DFT results

Within BLYP, monoclinic In<sub>6</sub>S<sub>7</sub> (P2<sub>1</sub>/m, No. 11) ((001) in-plane biaxial strain of -1.5%) is found to have a calculated smallest direct gap of 0.304 eV. Measurements on unstrained In6S7 (P21/m) find a band gap of 0.64 eV (single crystal, electrical conductivity and Hall coefficient against temperature). Within DFT (LDA), trigonal Ge<sub>3</sub>Sn<sub>2</sub>S<sub>3</sub>Se<sub>7</sub> (P3m1, No. 156) (remark: doubtful: it includes the strain energy of another functional's geometry) is found to have an enthalpy of formation of -0.3 eV per atom. tetragonal Hf<sub>3</sub>MnPd<sub>12</sub> (P4/mmm, No. 123) was studied in DFT (r2SCAN), where its net magnetization equals 0.3 μ_B/atom. Within DFT (PBEsol), tetragonal NbCo<sub>4</sub>Ge<sub>5</sub> (P4/mmm, No. 123) is found to have a net magnetization of 0.2 μ_B/atom. Within MACE-MPA-0+D3(BJ) (machine-learned potential), trigonal ordered SnTe<sub>0.25</sub>S<sub>1.75</sub> (P3m1, No. 156) (+3% biaxial strain in (0001), no Poisson relaxation) is found to have an energy difference ΔE with respect to the unstrained lattice of 19.09 meV/atom and an avg. in-plane stress (+ = tension) of 3.991 GPa. Within hybrid DFT (HSE06), tetragonal SrPdCuAsSb (P4/nmm, No. 129) is found to have a calculated energy gap of 0.0 eV. hexagonal Zn<sub>4</sub>ScAlO<sub>7</sub> (P6<sub>3</sub>/mmc, No. 194) was studied in DFT (r2SCAN), where its density ρ equals 5.021 g/cm^3, its average nearest-neighbour interatomic distance equals 1.950 Å, its unit-cell parameter a equals 3.224 Å, its unit cell dimension c equals 32.73 Å and its Sc-site bond length averaged over the 6 nearest neighbours equals 2.132 Å. When it is measured, a = 3.243, c = 32.55 Å ((1,4)-type). ZrNi2Si2 (I4/mmm) (+2% biaxial strain in the (100) plane, other dimensions held) was studied in rMS-RPBEl, where its N(E) within ~0.2 eV of E<sub>F</sub> equals 0.591 states/eV per atom. Within DD-PBE0, rhombohedral Ba<sub>3</sub>SiS<sub>4</sub>O (R3m, No. 160) (under 0.5 GPa) is found to have a calculated smallest direct gap of 4.533 eV. tetragonal Ca<sub>2</sub>MnO<sub>4</sub> (I4/mmm, No. 139) was studied in DFT (PBEsol) (remark: not the ground state), where its N(E) within ~0.2 eV of E<sub>F</sub> equals 0.192 states/eV per atom, its spin polarisation of the electronic states near the Fermi level equals 98.96 % and its maximum spin magnetic moment on a single atom equals 2.382 μB. Experiment gives it an ordered moment of 2 μB (tetragonal, for Mn, 4.2 K). Al2TaC2 (Immm) was studied in DFT (r2SCAN), where its unit-cell parameter a equals 3.093 Å, its cell length b equals 4.018 Å, its unit cell dimension c equals 9.538 Å, its density ρ equals 7.255 g/cm^3, its average nearest-neighbour interatomic distance equals 2.057 Å and its distance from tantalum to the closest atom in its first coordination shell equals 2.183 Å. Within DFT (LDA), trigonal Ca<sub>2</sub>H<sub>3</sub>Br (P-3m1, No. 164) (uniaxial strain ∥ [0001]: +0.8%) is found to have a mean atomic volume of 14 Å³ per atom.